crystal & space group & system & functional & remark & result & measured \\
\hline
Hf$_{2}$VCN$_{2}$ & P3m1, trigonal & - & DFT-r2SCAN & - & resistivity times mean free path, ρλ (along c) 33.80 10⁻¹⁶ Ω m² & - \\
VTaC$_{2}$ & P-6m2, hexagonal & - & DFT-PBEsol & without LO-TO splitting & top optical phonon 797 cm⁻¹ & - \\
3R-CuAlO$_{2}$ & - & at 16 gigapascals & DFT-PBEsol & - & static permittivity 9.7 & CuAlO2 (R-3m) at ambient pressure: static permittivity = 5.5 (single crystal, along c, polarized infrared reflectance) \\
GaAlNP & Pmm2 & - & DFT-PBEsol & - & bulk modulus 121 GPa & - \\
TiSi$_{2}$C$_{3}$ & P3m1, trigonal & - & PET-OMat-S (machine-learned potential) & - & energy of formation -0.13 eV per atom & - \\
LaOF & R-3m, rhombohedral & lattice fixed to that of YOF & MS2 & - & calculated smallest direct gap 4.666 eV & - \\
LiAlTe2 & I-42d & - & PET-OMAD-S (machine-learned potential) & - & elastic constant C44 16.79 GPa; highest zone-centre vibration of the computed cell 337.2 cm⁻¹; Poisson's ratio (Hill average) 0.330; longitudinal speed of sound in a polycrystal 3.269 km/s; transverse speed of sound in a polycrystal 1.646 km/s; elastic Debye temperature 178.0 K & - \\
half-Heusler ScNiSb & F-43m, cubic & - & DFT-PBEsol & - & density 6.808 g/cm³; mean distance to the nearest neighbour 2.614 Å; lattice constant a 6.036 Å; mean distance from the Ni site to its 8 nearest neighbours 2.614 Å & a = 6.065 Å (MgAgAs type (half-Heusler)) \\